- TiSiO4 in F-43m: PBEsol isotropic Poisson ratio (VRH) 0.397, polycrystalline longitudinal elastic wave velocity v<sub>l</sub> 8.937 km s⁻¹, isotropic aggregate V<sub>S</sub> 3.695 km s⁻¹, elastic Debye temperature θ<sub>D</sub> 454.1 K
- InAlPBi in R3m: r2SCAN (remark: doubtful) density of electronic states g(E) within roughly 0.2 eV on either side of the Fermi level 0.013 states/eV per atom
- Ge2SeTe in Pmn21: r2SCAN+rVV10 a-axis lattice constant 3.976 Å, ρ<sub>calc</sub> 5.583 g/cm3, average nearest-neighbor distance 2.638 Å, shortest Se–neighbor distance in the first coordination shell 2.541 Å, longest Se bond length in the first coordination shell 2.605 Å
- Bi<sub>2</sub>Sb<sub>4</sub>Te<sub>9</sub> in P-3m1, (0001) plane strained biaxially by -4.5%: PET-MAD-S 1.6+D3(BJ) (machine-learned potential) average volume per atom 32 A^3/atom
- Nb<sub>2</sub>CSi in R-3m: LDA density of electronic states g(E) within roughly 0.2 eV on either side of the Fermi level 0.672 states/eV per atom, average band velocity magnitude at E<sub>F</sub> 4.905 10⁵ m/s
- Li2TiF6 in P42/mnm, -1.5% uniaxial strain along [100]: r2SCAN energy difference ΔE with respect to the unstrained lattice 0.431 meV/atom, longitudinal stress in uniaxial tension (+) or compression (−) -0.878 GPa
- Ag5CuSn2 in Pmm2, -1.5% uniaxial strain along [100]: PBEsol average volume per atom 17 A^3/atom
- Ca2TiSnO6 in P4/mmm, on the lattice of Pb2TiSnO6: HSE03 calculated band gap E<sub>g</sub> 3.0 eV
- cubic WO<sub>3</sub>: GW (G0W0@LDA) calculated band gap E<sub>g</sub> 1.2 eV; vs experimental value: WO3 (P21/c): band gap = 2.68 eV (bulk)
- rutile VO<sub>2</sub> in P4<sub>2</sub>/mnm: PBEsol ρ<sub>calc</sub> 4.775 g/cm3, average nearest-neighbor distance 1.905 Å, a-axis lattice constant 4.536 Å, lattice constant c 2.804 Å, mean distance between the vanadium site and the 6 closest atoms 1.909 Å; vs experimental value: density = 4.65 g/cm³ (C4 (rutile type)), a = 4.551, c = 2.851 Å (rutile, 346 K)
- Ni<sub>8</sub>PdFe<sub>2</sub>Mn in P4mm: PBE formation energy per atom -0.1 eV per atom
- ZnPbO<sub>2</sub> in Pmma, at the lattice parameters of SnZnO<sub>2</sub>: HSE06 calculated smallest direct gap 1.621 eV
- Ga<sub>3</sub>PAs<sub>2</sub> in P3m1, P3m1 site ordering, fraction of unlike pairs = 17%: PBE+SOC calculated band gap E<sub>g</sub> 0.6 eV
- VCu<sub>3</sub>O<sub>4</sub> in I-42m, pressurized to 6 GPa: PBEsol (remark: doubtful: the gap is so narrow that the bands may be crossed or inverted) calculated band gap E<sub>g</sub> 0.1 eV; vs experimental value: VCu3O4 (I-42m): optical gap = 1.17 eV (roughly, at an unstated temperature, by diffuse reflectance, on a powder)
- HgCo<sub>2</sub>Ti in Fm-3m, at the lattice parameters of TiCo<sub>2</sub>Sn: LDA net magnetization 0.0 μB/atom
- Heusler GaMnCo<sub>2</sub>: PBEsol (remark: without LO-TO splitting) highest phonon wavenumber at q = 0 (without LO–TO splitting) 270 cm-1; vs experimental value: GaMnCo2 (Fm-3m): highest zone-centre phonon = 260 cm⁻¹ (film, room-temperature infrared reflectance and transmittance)